AlCoLa2O6 (space group #148)
functional: r²SCAN
lattice parameter a: 5.377 Å
c-axis length: 13.07 Å

C5HfWZr3 (space group #160), Ta substitutional on Hf, 1-in-4 replacement
functional: r²SCAN
remark: doubtful: the cells may differ in a second way, such as a distortion that only some of them made, so their differences needn't come from the stated change
D(E) averaged from about 0.4 eV below to about 0.4 eV above EF: 0.188 states/eV per atom

Rb2SrCaAs2 (space group P-4m2), Sb substituting for As, 1 in 8
functional: r2SCAN+D3(BJ)
remark: doubtful: it includes the strain energy of another functional's geometry
substitution energy: 0.2 eV

KScSe2 (space group #160), (11-20) facet, 5.9-Å-thick slab
functional: mBEEF
remark: doubtful: it includes the strain energy of another functional's geometry
E_surf: 0.6 J m-2

Ag2HgSnS4 (space group Pmn21), Bi substituting for Sn, 1 in 4
functional: PET-OMat-S (machine-learned potential)
substitution energy: 1.2 eV

Hf2S2SeTe (space group #1), N substitutional on S (site 2 of 4), 1-in-8 replacement
functional: rVV10
remark: doubtful: it relaxed to a cell whose proportions differ from the given one's by over 8%
substitution energy: 1.1 eV

rock-salt VN (space group Fm-3m)
functional: r²SCAN
volume: 9 Å³/atom
measured: volume = 8.77 Å³/atom (diffraction)

Ca4Sr3Zn (space group #123), neutral antisite Ca on the Sr sublattice (site 1 of 2), supercell of 32 atoms
functional: LDA
D(E) averaged from about 0.4 eV below to about 0.4 eV above EF: 1.136 states/eV per atom